First-principles data

[LAK] CdZnSSe (R3m): computed min. direct gap = 1.942 eV [experimental value: Cd0.5Zn0.5S0.5Se0.5 (wurtzite, P63mc): band gap 2.43 eV (film, 300 K, optical transmission)]